{"formula": "Hf3Pt2Ag3", "sg": "P-62m", "xc": "HSE06", "Debye temperature Θ_D from the average sound velocity [K]": 224.0}
{"formula": "Pb4 Se4 Sn3 Te4 Zn1", "sg": "C2/m", "xc": "MACE-MPA-0 (machine-learned potential)", "Debye temperature Θ_D from the average sound velocity [K]": 168.3}
{"formula": "Pd2 Si2 Zr1", "sg": "I4/mmm", "xc": "HSE06", "Debye temperature Θ_D from the average sound velocity [K]": 383.3}
{"formula": "GaAl3P2As2", "sg": "Amm2", "xc": "PET-OMat-S (machine-learned potential)", "Debye temperature Θ_D from the average sound velocity [K]": 418.7}
{"formula": "Ca2Mg2Ag3Au5In4", "sg": "Cm", "xc": "PET-OMat-S (machine-learned potential)", "Debye temperature Θ_D from the average sound velocity [K]": 156.2}
{"formula": "Ag1 Al8 Au4 Pt3", "sg": "P1", "xc": "PET-OMat-S (machine-learned potential)", "Debye temperature Θ_D from the average sound velocity [K]": 246.6}
{"formula": "Ge4 Sn3", "sg": "C2/m", "xc": "PET-MAD-S 1.6 (machine-learned potential)", "Debye temperature Θ_D from the average sound velocity [K]": 236.9}
{"formula": "Mo1 P1", "sg": "Pnma", "xc": "HSE06", "Debye temperature Θ_D from the average sound velocity [K]": 582.1, "measured": "Mo1 P1 (hexagonal WC-type, P-6m2): Debye temperature = 573 K (single crystal, calorimetric, specific heat)"}
{"formula": "TiTaNi2Al3Si", "sg": "Pmm2", "xc": "r2SCAN", "Debye temperature Θ_D from the average sound velocity [K]": 425.1}
{"formula": "thortveitite-type Mg2P2O7", "xc": "PBEsol", "Debye temperature Θ_D from the average sound velocity [K]": 696.0}
{"formula": "SrBiAsS6", "sg": "P312", "xc": "PET-OMAD-S (machine-learned potential)", "Debye temperature Θ_D from the average sound velocity [K]": 214.0}
{"formula": "Lu4 O7 S1", "sg": "Cm", "xc": "HSE06", "Debye temperature Θ_D from the average sound velocity [K]": 333.4}
{"formula": "Nb1 O5 Ta1", "sg": "Cm", "xc": "PET-OMat-S (machine-learned potential)", "Debye temperature Θ_D from the average sound velocity [K]": 285.6}
{"formula": "Cu3 Mg1 S2 Te2", "sg": "C2", "xc": "SevenNet-0 (machine-learned potential)", "Debye temperature Θ_D from the average sound velocity [K]": 194.4}
{"formula": "V5Ge", "sg": "Cmmm", "xc": "PBEsol", "Debye temperature Θ_D from the average sound velocity [K]": 448.8}
{"formula": "As2 Si1 Sr1", "sg": "I-42d", "xc": "PBEsol", "Debye temperature Θ_D from the average sound velocity [K]": 243.6}
{"formula": "Cl1 I1 P1 Sb1 Sr4", "sg": "P2/m", "xc": "PBEsol", "Debye temperature Θ_D from the average sound velocity [K]": 195.8}
{"formula": "Ag2 Au7 Cu1", "sg": "Pm", "xc": "EAM (force field)", "Debye temperature Θ_D from the average sound velocity [K]": 185.8}
{"formula": "La2 O7 Ti2", "sg": "C2/m", "xc": "PBEsol", "Debye temperature Θ_D from the average sound velocity [K]": 314.4}
{"formula": "K2 Mg1 Sn1 Te4", "sg": "I-42m", "xc": "SOGGA", "Debye temperature Θ_D from the average sound velocity [K]": 167.9}
{"formula": "Al2 Ir5 Ru3 Ta6", "sg": "I4mm", "xc": "PET-OMat-S (machine-learned potential)", "Debye temperature Θ_D from the average sound velocity [K]": 316.5}
{"formula": "Mo1 P2 Ti2", "sg": "P4/mbm", "xc": "PBEsol", "Debye temperature Θ_D from the average sound velocity [K]": 589.4}
{"formula": "LaAl", "sg": "Cmcm", "xc": "HSE06", "Debye temperature Θ_D from the average sound velocity [K]": 295.2}
{"formula": "Cr1 Ir5", "sg": "Amm2", "xc": "PBEsol", "Debye temperature Θ_D from the average sound velocity [K]": 409.1}
{"formula": "NbPt6Ni2", "sg": "C2/m", "xc": "PBEsol", "Debye temperature Θ_D from the average sound velocity [K]": 322.4}
{"formula": "Ba2CaLaTe4", "sg": "P2/m", "xc": "PBEsol", "Debye temperature Θ_D from the average sound velocity [K]": 199.0}
{"formula": "Au1 Br2 Cl1 K4", "sg": "P2/m", "xc": "PBEsol", "Debye temperature Θ_D from the average sound velocity [K]": 156.1}
{"formula": "Hg2 S3 Se1 Zn2", "sg": "Pm", "xc": "PBEsol", "Debye temperature Θ_D from the average sound velocity [K]": 218.5}
{"formula": "Ag1 Al1 Se1 Si1 Te3", "sg": "P1", "xc": "HSE06", "Debye temperature Θ_D from the average sound velocity [K]": 202.2}
{"formula": "Ge2 Pt1 Ti2", "sg": "P4/mbm", "xc": "PBEsol", "Debye temperature Θ_D from the average sound velocity [K]": 393.0}
{"formula": "Ga2 Pd1 Y2", "sg": "C2/m", "xc": "PBEsol", "Debye temperature Θ_D from the average sound velocity [K]": 283.3}
{"formula": "Rh1 Y6 Zn5", "sg": "Cmmm", "xc": "PBEsol", "Debye temperature Θ_D from the average sound velocity [K]": 288.0}